Within DFT (r2SCAN), tetragonal BaAu2Sn2 (P4/nmm) is found to have an average volume per atom of 26.4 A^3/atom. As measured, it has a volume of 25.76 Å³/atom (273 K, diffraction).
Within DFT (r2SCAN), tetragonal Co3NiSi8 (I4/mmm) is found to have an average volume per atom of 12.6 A^3/atom.